RuB (I41md) / r²SCAN / B_0: 325 GPa; vs measured: RuB (P-6m2): bulk modulus 261 GPa (powder)
FeCo3 (P4/mmm) / r²SCAN / E_f: -0.11 eV/atom
Li2MgSiSe4 (Pna21, orthorhombic) / DD-r2SCANH with spin-orbit coupling / theoretical bandgap energy: 4.52 eV
BaAgP (P63/mmc) / r²SCAN / B_0: 56 GPa
Mg2(OH)3Br (P21/m, monoclinic) / GGA-PBE / mass per unit volume: 2.61 g/cm3 / energy relative to the most stable decomposition products: -44 meV atom⁻¹ / cohesive energy: 4.02 eV/atom
NdMnWO6 (P21) / r2SCAN+U (remark: 4f moments left out) / largest site-resolved magnetic moment: 3.32 μ_B / μ_0M_s: 0.00 T / min(E_non-FM) − E_FM: -3 meV per magnetic atom
Na2ZnGeO4 (Pc, monoclinic) / the RPA on the volume (on PBEsol's orbitals) / RPA equilibrium volume: 13.32 Å³/atom; vs measured: volume 13.26 Å³/atom (diffraction)
cubic K2TeBr6 (Fm-3m) / HSE / theoretical bandgap energy: 2.37 eV; vs measured: K2TeBr6 (P21/c): optical gap 2.17 eV (optical)